First-principles data

Formula & Symmetry & Case & Functional & Remark & Result & measured \\
\hline
ordered Cd$_{0.8}$Hg$_{0.2}$S & P3m1 & - & DFT-PBEsol & - & calculated band gap 0.39 eV & - \\
BiTeCl (bismuth tellurium chloride) & - & sheet, uniaxial strain of +0.8% parallel to the shortest primitive vector & DFT-PBE & doubtful & electron affinity 4.00 eV & - \\
KLiAu$_{2}$S$_{2}$ & Amm2 & +1.6% (001) biaxial strain & r2SCAN+D3(BJ)-ATM & - & volume 24.4 Å³/atom & - \\
Fe$_{3}$O$_{5}$ & Amm2 & - & DFT-PBE & - & volume 11.0 Å³/atom & - \\
CuSbTeSe & R3m & - & DFT (r2SCAN) & doubtful: the gap is so narrow that the bands may be inverted & hole mass (harmonic mean over directions) 0.206 m_e & - \\
Co$_{2}$PtNi & C2/m & +2.4% (001) biaxial strain & DFT-PBEsol & - & lattice constant a 8.638 Å; lattice constant b 2.655 Å; lattice constant c 4.287 Å; density 12.85 g/cm³; mean distance to the nearest neighbour 2.484 Å; shortest distance from Co to its first shell of neighbours 2.446 Å & - \\
Bi2IrAlO6 & P4/mmm & - & DFT (r2SCAN) & - & density 10.46 g/cm³; mean distance to the nearest neighbour 2.064 Å; lattice constant a 5.460 Å; lattice constant c 3.903 Å; mean distance from the Ir site to its 6 nearest neighbours 1.981 Å & - \\
ordered Zr$_{0.5}$Hf$_{0.5}$Si & Pmmm & in the ZrTiSi$_{2}$ lattice & r2SCAN+rVV10 & - & density of states within about 0.2 eV of the Fermi level 0.371 states/eV per atom; mean Fermi velocity 5.819 10⁵ m/s & - \\
RuMn$_{3}$N & C2 & - & DFT-PBE & not the ground state; doubtful & density 8.130 g/cm³; mean distance to the nearest neighbour 1.873 Å; lattice constant a 7.062 Å; lattice constant b 7.552 Å; lattice constant c 4.292 Å; β of the conventional cell 92.58 ° & - \\
Pb$_{2}$HfZrO$_{6}$ & R3m & - & DFT-PBE & doubtful: it includes the strain energy of another functional's geometry & energy of formation -2.54 eV/atom & - \\
Pb$_{2}$TiHfO$_{6}$ & P4/mmm & - & rSCAN & doubtful: it includes the strain energy of another functional's geometry & energy of formation -2.71 eV/atom & - \\
Fe$_{2}$SiP & Pmc2$_{1}$ & (001)-layered antiferromagnetic order & DFT (r2SCAN) & - & calculated band gap 0.00 eV & - \\
Mg2CdZn5O8 & Cm & -1% biaxial strain in the (001) plane & MACE-MPA-0 (machine-learned potential) & - & energy relative to the unstrained cell 1.193 meV/atom; mean in-plane stress, positive in tension -1.499 GPa & - \\
Ga$_{2}$SbB$_{3}$N$_{6}$ & P3m1 & - & WC & - & density of states within about 0.4 eV of the Fermi level 0.139 states/eV per atom & - \\
Ni3Cu3Sn2 & Pm & +2% uniaxial strain along [100], other dimensions held & rev-vdW-DF2 & - & density of states within about 0.2 eV of the Fermi level 0.516 states/eV per atom & - \\
rock salt lithium chloride & Fm-3m & - & DFT-PBEsol & - & mean electron mass 0.46 m_e & - \\
ordered Mg$_{0.2}$Zn$_{0.8}$S & R3m & P = 8 GPa & BLYP & - & hole mass (harmonic mean over directions) 0.458 m_e & - \\
Ga2PSb & P-4m2 & on the lattice of In2PSb & DFT-PBE & - & calculated band gap 0.00 eV & - \\
Sr$_{3}$RuCoO$_{7}$ & I4mm & - & PBE+U & - & volume 13.5 Å³/atom & - \\
ordered Cd$_{0.5}$Zn$_{0.5}$Te & I4/mcm & - & DFT-PBEsol & - & volume 24.7 Å³/atom & - \\
ordered Hf$_{0.5}$Zr$_{0.5}$Se$_{2}$ & - & sheet, uniaxial strain of +3% parallel to the shortest primitive vector & DFT (LDA) & - & calculated smallest direct gap 0.384 eV & - \\
WS2 & P63/mmc & -2.4% biaxial strain in the (0001) plane & optB86b-vdW & - & lowest optical phonon at the zone centre (negative if imaginary) 26.16 cm⁻¹ & - \\
2H-gallium(III) antimonide & - & - & PBEsol+D4 & doubtful: the gap is so narrow that the bands may be crossed or inverted & calculated band gap 0.11 eV & GaSb (P63mc): band gap 0.84 eV (nanostructure, monochromated valence EELS onset) \\
W3Mo5N8 & Cm & - & DFT-PBEsol & - & shortest distance from W to its first shell of neighbours 2.112 Å; longest distance from W to its first shell of neighbours 2.206 Å & - \\